Computed values

monoclinic Cu2SiS3 (Cc) by HSEsol+SOC => calculated smallest direct gap 2.566 eV; vs measured: band gap 2.56 eV (powder)